First-principles data

formula	space group	system	theory	remark	static εr	measured
ordered Sc0.5In0.5N	No. 156	-3% biaxial strain in the (0001) plane, other dimensions held	r²SCAN	-	11.2	-
MgSiAs2	I-42d	on the lattice of MgSiP2	PBEsol	doubtful	11.7	-
ordered AlP0.75As0.25	No. 38	on the lattice of Ga4P3As	PBE	-	10.7	-
berndtite (tin disulfide)	No. 164	-	PBE+D3(BJ)	-	15.4	static permittivity 17.8 (in the basal plane, infrared reflectivity)
cubic silver tantalate	-	-	PBEsol	-	620.6	AgTaO3 (R3c): static permittivity 150 (powder, dielectric measurement at 1 MHz)
wurtzite BeO	P63mc	+1% biaxial strain in the (0001) plane, other dimensions held	PBEsol	-	7.3	unstrained BeO (P63mc): static permittivity 6.4 (298 K, at 10 GHz)
zinc-blende cadmium sulfide	-	-	PBEsol	doubtful	9.9	CdS (P63mc): static permittivity 9.3
zinc-blende GeC	F-43m	-	PBEsol	-	11.0	-
SnHf3O8	No. 215	-	PBE	-	36.2	SnHf3O8 (alloy, Pbcn): static permittivity 13 (dielectric measurement)
ordered Mg0.75Cd0.25O	No. 221	+2% biaxial strain in the (110) plane	PBEsol	-	22.4	-
hafnium oxide	No. 137	at 2 GPa	PBE	doubtful	113.8	HfO2 (phase not stated) at ambient pressure: static permittivity 25 (298 K)
C3Si	P3m1	+3.6% shear strain between [0001] and [1-100]	PBEsol	-	8.9	-
ordered Mg0.5Zn0.5O	No. 156	+3% biaxial strain in the (0001) plane, other dimensions held	LDA	-	8.4	-
HfPtSn	F-43m	on the lattice of TiPtSn	r²SCAN	-	17.2	-
rock-salt silver chloride	No. 225	+2% biaxial strain in the (001) plane	LDA	-	13.0	unstrained AgCl (Fm-3m): static permittivity 11.2 (298 K, at 1 MHz)
zinc-blende GaN	F-43m	+1.5% uniaxial strain along [001]	PBE	-	11.1	unstrained GaN (zincblende, F-43m): static permittivity 9.4 (300 K)
Cu3TeS3Cl	R3m	+1% biaxial strain in the (11-20) plane, other dimensions held	PBE	doubtful	13.7	-
layered hexagonal scandium nitride	-	-	PBE	doubtful	34.8	ScN (Fm-3m): static permittivity 29.5 (film, spectroscopic ellipsometry)
B1 calcium sulfide	-	+1.5% biaxial strain in the (001) plane	PBE	-	13.0	unstrained CaS (Fm-3m): static permittivity 9.3
La2Si2O7	P21/m	+1.5% biaxial strain in the (001) plane, other dimensions held	PBEsol	-	12.0	-
ordered In0.5Al0.5N	No. 156	+1.5% uniaxial strain along [0001]	PBEsol	doubtful	11.3	-
cubic SbK3	-	-	PBE	doubtful	20.8	-
tungsten disulfide	No. 194	at 3 GPa	PBE+D3(BJ)	-	12.3	-
rock-salt calcium selenide	-	+2.4% uniaxial strain along [111]	LDA	-	12.0	unstrained CaSe (Fm-3m): static permittivity 7.8
LiF2H	R-3m	+2% biaxial strain in the (0001) plane	PBE	-	10.1	-
ordered Ge0.5Si0.5O2	No. 65	+1.5% shear strain between [010] and [100]	PBE	-	13.4	-
SD-Li2PNO2	-	+3% biaxial strain in the (010) plane, other dimensions held	r²SCAN	-	6.9	-
wurtzite zinc sulfide	No. 186	-0.5% uniaxial strain along [0001]	PBE	-	9.2	unstrained ZnS (zincblende, F-43m): static permittivity 7.9 (at 400 MHz)
SiC	P3m1	+1% uniaxial strain along [0001]	PBEsol	-	10.6	unstrained SiC (6H, P63mc): static permittivity 9.8 (300 K)
ZrHfGe2O8	No. 115	-	PBEsol	-	12.7	-
wurtzite AlAs	P63mc	+3% shear strain between [0001] and [11-20]	LDA	-	11.5	unstrained AlAs (zincblende, F-43m): static permittivity 10.06
diamond (carbon)	-	-1.5% uniaxial strain along [110]	LDA	-	5.8	C (diamond, Fd-3m): static permittivity 5.5 (undoped)